As measured, Na6Si3OS8 (monoclinic) has a band gap of 3.57 eV. an optimally tuned hybrid predicts that Na6Si3OS8 in P21/c (on the r2SCAN structure) has a calculated band gap of 6.02 eV.

revPBE gives Ge1 Li2 Zn1 in F-43m a calculated band gap of 0.00 eV.

Experiment gives Ge1 In2 Na2 Se6 (Cc) a band gap of 2.47 eV (monoclinic). HSEsol predicts that Ge1 In2 Na2 Se6 in Cc has a calculated band gap of 2.41 eV.

As measured, B4C (R-3m) has a band gap of 2.1 eV (rhombohedral, 298 K, listed as direct). r²SCAN0 gives rhombohedral B4C (r²SCAN-relaxed geometry) a calculated band gap of 3.39 eV.

Experimentally, CsInCl3 (I4/m) has an optical gap of 2.9 eV (charge-ordered distorted double perovskite, 300 K, optical absorbance in diamond anvil cell). HISS predicts that CsInCl3 in I4/m (on the r2SCAN+rVV10 structure) has a calculated band gap of 2.84 eV.

In the lab, Cu1 La1 O1 Se1 (P4/nmm) shows a band gap of 2.8 eV (powder, diffuse reflectance absorption edge). HSEsol predicts that Cu1 La1 O1 Se1 in P4/nmm has a calculated band gap of 2.65 eV.

G₀W₀@r²SCAN gives orthorhombic Ba2SiO4 in Pnma (on the r2SCAN structure) a calculated band gap of 7.44 eV.

Experiment gives NaNbO3 (Pbcm) a band gap of 3.4 eV (approximate typical value). PBE0 predicts that P-phase NaNbO3 (r²SCAN-relaxed geometry) has a calculated band gap of 4.62 eV.

r²SCAN+rVV10 gives Cd1 Na2 S4 Sn1 in C2 a calculated band gap of 2.37 eV.

HSE06 gives Pr2Te4O11 in C2/c (remark: 4f levels left out) a calculated band gap of 4.76 eV.

As measured, TlI (Cmcm) has a band gap of 2.8 eV. HSE06 gives cubic TlI a calculated band gap of 2.43 eV.

In experiments on CsPb2Br5 (I4/mcm), the optical gap is 3.54 eV (tetragonal layered, powder, solid-state electronic absorption). QSGW with the vertex gives tetragonal CsPb2Br5 in I4/mcm (after r2SCAN+rVV10 structural relaxation) a calculated band gap of 5.46 eV.